[DFT (r2SCAN)] orthorhombic InLi7Sr (space group Amm2, No. 38): total magnetic moment per atom = 0.00 Bohr magnetons per atom
[DFT (r2SCAN)] tetragonal Au2CuNi (space group P4/mmm, No. 123): volumetric mass density = 15.10 g/cm3, cohesive energy Ec = 3.82 eV atom⁻¹, electronic density of states at the Fermi level N(EF) = 0.44 per eV per atom
[an independent-particle absorption spectrum (r²SCAN, shifted to G0W0's gap)] orthorhombic arsenic dioxide (space group Pnma, No. 62): birefringence at a wavelength of 230 nm = 0.039, refractive index n (λ = 230 nm) = 1.96, computed absorption onset relative to the band gap = 0.15 eV
[vdW-DF3-opt2] orthorhombic Ge2PbS3 (space group Ama2, No. 40): mean atomic volume = 22.6 A^3/atom
[r²SCAN, of the electrons alone, at long wavelengths] monoclinic Cl4PbSn (space group P2/m, No. 10): optical anisotropy Δn = 0.332, real part of the refractive index = 2.014
[r²SCAN+rVV10] L10 PtZn (space group P4/mmm, No. 123): photon-energy span of the hyperbolic band = 0.00 eV, chroma C* = 5, L* = 80, redness (a*) = 0.00, color coordinate b* = 5, minimum plasma energy over polarizations = 6.87 eV
[DFT (r2SCAN)] orthorhombic GdH4Ir2Zr (space group Amm2, No. 38) (remark: the magnetic order is undecided): maximum local magnetic moment = 6.88 μ_B, μ0M = 0.00 T, abs((N_↑ − N_↓)/(N_↑ + N_↓)) at EF = 0.0 %, ferromagnetic stabilization energy relative to the lowest competing magnetic order = -3 meV per magnetic atom
[phonons alone in r²SCAN, at 300 K] tetragonal LaPdSb2 (space group P4/nmm, No. 129): mean free path of conduction electrons at 300 K with the r2SCAN meta-GGA = 2.4 nm
[isotropic Eliashberg theory in PBEsol] Y4CuS3 (space group I4/mmm): superconducting Tc within the isotropic approximation to Eliashberg theory = 0.3 K
[DFT (r2SCAN)] trigonal FH2Li3 (space group P-3m1, No. 164): formation energy per atom = -1.36 eV atom⁻¹
[DFT (r2SCAN)] monoclinic Ca5I12Na2 (space group C2/m, No. 12): ε∞ (r2SCAN) = 3.33
[DFT (r2SCAN)] monoclinic anhydrous sodium sulfate (space group C2, No. 5): formation energy per atom = -1.89 eV atom⁻¹ [observed: Na2SO4 (Fddd): formation enthalpy -1388 kJ/mol, or -2.055 eV/atom (powder, 298.15 K, evaluated calorimetric data)]
[DFT (r2SCAN)] monoclinic rubidium diuranate (space group P21/c, No. 14): total magnetic moment per atom = 0.00 Bohr magnetons per atom
[r²SCAN+rVV10] HgWO4 (space group I41/a): volumetric mass density = 9.67 g/cm3, decomposition energy ΔEd (compound minus competing phases) = 45 meV atom⁻¹, cohesive energy Ec = 5.12 eV atom⁻¹ [observed: HgWO4 (monoclinic, C2/c): density 9.212 g/cm³]
[derived from harmonic phonons (r²SCAN+U, with PBE+U's Born charges)] K2NiF4-type O4Sr2V: r2SCAN+U lattice heat capacity per unit volume at 298 K in the harmonic approximation = 2.54 MJ/(m³·K)
[DFT (r2SCAN)] tetragonal CsCu2S2 (space group I4/mmm, No. 139): room-temperature resistivity = 51.0 micro-ohm cm
[r²SCAN+rVV10] orthorhombic Bi2BrCl7 (space group Imm2, No. 44): mean atomic volume = 27.7 A^3/atom
[r²SCAN+rVV10] monoclinic BrGeI2Tl (space group Pc, No. 7): formation energy per atom = -0.53 eV atom⁻¹
[DFT (r2SCAN)] cubic Li2PtSi (space group F-43m, No. 216): ρph(300 K) along the best-conducting direction (r2SCAN) = 10.08 micro-ohm cm, maximum-to-minimum directional resistivity ratio from the r²SCAN functional = 1, r2SCAN electron-phonon resistivity at 77 K in the Ziman approximation = 1.55 micro-ohm cm, temperature coefficient of the phonon-limited resistivity at 300 K in r2SCAN = 0.38 % per K, Drude relaxation time at 300 K (r2SCAN) = 8.1 fs, plasma energy ħω_p (r2SCAN) = 7.74 eV
[r²SCAN+rVV10, averaged at 300 K] trigonal BrInSb2Se4 (space group P3m1, No. 156): average hole effective mass = 0.51 m0
[DFT (r2SCAN)] trigonal Hf3PdRu2 (space group P-3m1, No. 164): total magnetic moment per atom = 0.00 Bohr magnetons per atom
[r²SCAN+rVV10] rhombohedral Ir3Th (space group R-3m, No. 166): volumetric mass density = 18.55 g/cm3, decomposition energy ΔEd (compound minus competing phases) = -16 meV atom⁻¹, cohesive energy Ec = 7.99 eV atom⁻¹, electronic density of states at the Fermi level N(EF) = 0.59 per eV per atom
[r²SCAN, for the best-conducting or the mean polarisation] tetragonal Cd3NaSn (space group I4/mmm, No. 139), wavelength: 1550, thickness: 10: lowest plasmon excitation energy (polarization-averaged or polarized along the best-conducting direction) = 9.34 eV
[r²SCAN+rVV10] tetragonal ClHgRb (space group P4/nmm, No. 129): formation energy per atom = -1.41 eV atom⁻¹